| Formula | Space group | System | Theory | Volume [A^3/atom] | observed |
|---|---|---|---|---|---|
| δ-AuSn | - | - | AM05 | 22.8 | volume = 22.35 Å³/atom (diffraction) |
| Cu₂HgSnSe₂Te₂ | P1, No. 1 | P1 ordering, 50% unlike pairs | DFT-PBEsol | 26.9 | - |